Simulation summary

According to hybrid DFT (HSE06), Sn3HfSSe7 in Cm has a theoretical smallest direct gap of 0.988 eV.
According to DFT (PBEsol), Y3LuC3 in Cc has a mean electron mass of 0.13 m_e.
According to vdW-DF-cx, Mg2Cd2ZnS5 in Imm2 has a hole mass (harmonic mean over directions) of 0.515 m_e.
At the DFT (r2SCAN) level, Ta₆W₅Nb in Immm shows a density of 17.10 g/cm³, a mean distance to the nearest neighbour of 2.791 Å, a lattice constant a of 4.582 Å, a lattice constant b of 6.473 Å, a lattice constant c of 13.74 Å and a mean distance from the Nb site to its 8 nearest neighbours of 2.822 Å.
According to DFT-LDA, Ba₆MgPbO₂ in Fm3̄m has a volume of 31.1 Å³/atom.
At the HSE12s level, Zr₂Cu₃AgSi₄ in C222 shows a density of states within about 0.2 eV of the Fermi level of 0.161 states/eV per atom.
At the vdW-DF2 level, Sc₃Te₄ in I4̄3d (in the Np₃Te₄ lattice) shows a density of states within about 0.4 eV of the Fermi level of 1.085 states/eV per atom.
At the DFT (PBEsol) level, Ba₂PrRuO₆ in P4/mmm (uniaxially strained by +4.5% along [100]) shows a theoretical band gap of 0.00 eV.
According to hybrid DFT (HSE06), InAl₃P₄ in Amm2 ((100) plane strained biaxially by -2%) has a theoretical band gap of 2.12 eV.
According to DFT (r2SCAN), ScTi₂In₃ in Cmmm has a density of 6.691 g/cm³, a mean distance to the nearest neighbour of 2.986 Å, a lattice constant a of 4.313 Å, a lattice constant b of 12.94 Å, a lattice constant c of 4.315 Å and a mean distance from the Ti site to its 12 nearest neighbours of 3.039 Å.
According to DFT (r2SCAN), MnFe₄Co₂Pd in P4/mmm has a density of 8.409 g/cm³, a mean distance to the nearest neighbour of 2.512 Å, a lattice constant a of 5.834 Å and a lattice constant c of 5.831 Å.
At the DFT (r2SCAN) level, Al4ZrGeO10 in Amm2 shows an energy of formation of -3.08 eV/atom.
At the TASK level, Mg₂HgZnS₄ in Cm shows an onset of strong absorption (10 per μm) of 3.360 eV, a reflectance at 589 nm of 14.52 %, a refractive index at 589 nm of 2.231, an extinction coefficient at 589 nm of 0.000, a refractive index at 193 nm of 2.492 and an extinction coefficient at 193 nm of 0.430.
At the DFT (r2SCAN) level, Pt₂Al₃ in P3̄m1 (uniaxially strained by +2.4% along [0001]) shows a mean transverse strain of -0.618 %.
At the DFT (PBEsol) level, ScAuHg in P4/mmm (in the ScAuAg lattice) shows a bulk modulus of 153 GPa.
At the EAM (force field) level, Pt3AgCu4 in Pmm2 (-3% uniaxial strain along [010], other dimensions held) shows an energy relative to the unstrained cell of 7.256 meV/atom and a uniaxial stress, positive in tension of -5.908 GPa.
According to PET-OMAD-S (machine-learned potential), Al₅InNP₃As₂ in Pm (remark: without LO-TO splitting) has a top optical phonon of 526 cm-1.
At the DFT (PBEsol) level, NbRu₅Ge₄ in P4/mmm (remark: without LO-TO splitting) shows a top optical phonon of 274 cm-1.
At the revTPSS level, titanium tritelluride in P4/mmm (in the SnTe₃ lattice) (remark: doubtful) shows a mean Fermi velocity of 5.765 10⁵ m/s.
At the r²SCAN+rVV10 level, V₃PtB₄ in Pmmm shows a density of states within about 0.2 eV of the Fermi level of 0.752 states/eV per atom.
According to hybrid DFT (HSE06), Zn3Hg2Se5 in R3m has a theoretical band gap of 0.70 eV.
At the DFT (r2SCAN) level, MnFe₂Al₄ in R3̄m shows an energy of formation of -0.25 eV/atom.
At the PBEsol+DMFT level, FePd₆Cu in P4/mmm shows a largest lasting moment of a d shell in the paramagnet of 2.992 μB and a largest instantaneous moment of a d shell of 3.101 μB.
According to DFT (PBEsol), RbYS₂ in R3̄m (shear strain of +1.2% between the [112̄0] and [0001] directions) has a lowest optical phonon at the zone centre (negative if imaginary) of 75.29 cm⁻¹.
At the DFT (PBEsol) level, B11 TiAu in P4/nmm ((110) plane strained biaxially by +1.5%) shows a volume of 16.7 Å³/atom. In the lab, unstrained TiAu (Pm-3m) shows a volume of 17.23 Å³/atom (diffraction).
At the WC level, CoNiPt₂ in Pmm2 (remark: doubtful: it includes the strain energy of another functional's geometry) shows an energy relative to the Pmmm order with 17% unlike pairs of -4.497 meV/atom.
According to DFT-LDA, Fe2InTaO6 in R3 has a density of states within about 0.2 eV of the Fermi level of 1.338 states/eV per atom, a spin polarisation near the Fermi level of 1.65 % and a largest spin moment on one atom of 3.400 μB.
At the PBEsol+SOC level, KNaUCl₆ in Cm shows a net moment of 0.18 μB/atom.
According to DD-RSH-CAM, Ca₂HfTiO₆ in P4/mcc has a theoretical band gap of 5.62 eV.
According to DFT (r2SCAN), Nb₈Au in I4/mmm ((001) in-plane biaxial strain of +2%, no out-of-plane cell relaxation) has a theoretical band gap of 0.00 eV.
According to DFT-LDA, Ti3Cr2C2N3 in I4mm (at 12 GPa) has a net moment of 0.26 μB/atom.
According to PET-OMat-S (machine-learned potential), Sb₂MoO₆ in Aea2 has a lowest optical phonon at the zone centre (negative if imaginary) of 42.86 cm⁻¹.